Crystal, Symmetry, Method, Formation energy [eV/atom], measured
CuAuSiTe₃, "P2₁, No. 4", r2SCAN, -0.06, -
columbite-type magnesium niobate, -, HSE06, -2.83, "formation enthalpy -2576 kJ/mol (powder, DSC heat of reaction of MgO with Nb2O5)"